DFT results

Formula	Symmetry	Case	Functional	Result	experimental value
monoclinic MgLi2SiS4	Pc	-	r2SCAN+rVV10	net spin moment 0.00 Bohr magnetons per atom	-
L21 AlTaFe2	-	temperature: 300, bands: hse06, carriers: electrons, doping: 19	perturbation theory (r2SCAN)	high-frequency dielectric constant used as input to AMSET 27.4	-
orthorhombic barium yttrium oxide (BaY2O4)	Pnma	-	SCAN	net spin moment 0.00 Bohr magnetons per atom	-
trigonal LuMg2S3 (lutetium magnesium sulfide)	P-3m1	-	DFT-r2SCAN	shear elastic modulus 55 GPa; E-modulus 137 GPa	-
monoclinic V2NbBi2Cs3O12	C2/c	-	DFT-r2SCAN	net spin moment 0.00 Bohr magnetons per atom	-
rhombohedral barium tellurite (BaTeO3)	R3c	-	DFT-r2SCAN	volume 17.8 A^3/atom	BaTeO3 (P21/m): volume = 18.76 Å³/atom (diffraction)
orthorhombic Ca4GaSn3 intermetallic	Pmm2	-	DFT-r2SCAN	theoretical band gap 0.00 eV	-
tetragonal Cr2TiV2O10 (chromium titanium vanadium oxide)	P42nm	-	r2SCAN+U	ΔEf -2.50 eV per atom	-
Hf3Ge	P42/n	-	Meep, on r2SCAN	ER of the wire-grid polarizer (WGP) at 365 nm 26.3 dB; transmittance of the wire-grid polariser at a wavelength of 365 nm 65 %	-
tetragonal Y5Pd2Bi intermetallic	I4/mcm	-	DFT-r2SCAN	ΔEf -0.76 eV per atom	-
RbBa2GeO4F	I4/mcm	-	DFT-r2SCAN	volumetric mass density 5.38 g cm⁻³; signed distance to the hull of all other phases (positive above) 12 meV/atom; cohesive energy 5.04 eV per atom	-
trigonal Sb5Te4	P-3m1	-	r2SCAN+D4	ΔEf -0.03 eV per atom	-
rhombohedral RhH3 (rhodium hydride)	R-3c	-	DFT-r2SCAN	volume 6.8 A^3/atom	-
tetragonal germanium ditelluride (GeTe2)	I-42d	(213) surface plane	DFT-r2SCAN	surface energy σ 0.31 J/m²	-
karrooite (magnesium dititanate)	-	-	DFT-r2SCAN	static k value 48.8	static permittivity = 17.4 (powder, microwave dielectric measurement)
HfB2O5	Fdd2	-	DFT-r2SCAN	net spin moment 0.00 Bohr magnetons per atom	-
hexagonal Na2CaNb4O8 (sodium calcium niobium oxide)	P-62m	gap: G0W0	the Bethe-Salpeter equation (on r2SCAN's bands)	lowest singlet exciton binding energy from the Bethe–Salpeter equation 0.199 eV; splitting between the lowest singlet exciton and the first bright exciton 0.000 meV; energy spacing from the lowest singlet exciton (S1) to the first nondark one 0.000 meV; first bright exciton's total oscillator strength 1.59 per nm³; lowest bright exciton oscillator strength for optimally polarised light 2.4 per nm³	-
monoclinic ScMnCo2Si2 (scandium manganese cobalt silicide)	P21/m	-	DFT-r2SCAN	compression modulus 147 GPa	-
tetragonal TiPt5Hg2 intermetallic	P4/mmm	spin-orbit: if heavy	Eliashberg theory (on r2SCAN's linear response, with PBEsol's spin-orbit correction)	Tc (iso. Eliashberg, r2SCAN, incl. any SOC correction) 0.0 K; anisotropic Eliashberg Tc (r2SCAN, with any spin-orbit correction) 0.0 K; electron-phonon coupling strength from r²SCAN with any correction for spin-orbit interaction 0.20; α²F-weighted log-average phonon energy from r2SCAN, including any correction for SOC 8.1 meV; γ (r2SCAN, with SOC correction if any) 4.37 mJ/(mol K²); twice the first moment of the Eliashberg function α²F(ω) 25 meV²	-
La2BiO2	I4/mmm	-	DFT-r2SCAN	minimum plasma energy over polarizations 0.16 eV; Ep,mid/Ep,max of the three principal plasma energies 1; solar absorptivity of a planar surface 52 %; daylight transmittance at a film thickness of 10 nm 92 %; negative of the ratio of the real to the imaginary part of the permittivity at 633 nm 0.00; 633 nm reflectivity 41 %	-
tetragonal NiCu5Zn2 intermetallic	I4/mmm	-	DFT-r2SCAN	volume 11.7 A^3/atom	-
trigonal Te7S	P3221	temperature: 600, bands: hse06, carriers: electrons, doping: 19	AMSET without the carriers' screening of phonons (r2SCAN's bands fitted to HSE06's, with spin-orbit coupling)	n-type Seebeck coefficient S (10¹⁹ cm⁻³, 600 K, AMSET) -248 uV/K	-
Bi3TaO7	C2221	-	G0W0 with the Bethe-Salpeter equation (from r2SCAN)	G0W0-BSE energy of the first direct exciton 3.42 eV; first singlet exciton binding energy using G0W0 levels 0.24 eV	-
cubic Sn2Cu3Si3P6	I-43m	-	DFT-HSE06	theoretical Eg (direct) 0.56 eV	-